Crystal	Space group	System	Functional	Thermodynamic driving force for aqueous decomposition at pH 0 and a potential of 0 V [eV/atom]	Atomic fraction lost to dissolution or gas evolution at pH 0 and 0 V (excluding O and H) [%]	Volume of O-bearing solid corrosion products normalized to the volume of material consumed (pH 0, 0 V)
monoclinic La1 Ru1 Si2	P21/m	pH: 0	a Pourbaix diagram (r²SCAN, with tabulated energies of ions and oxides)	3.02	75	0.0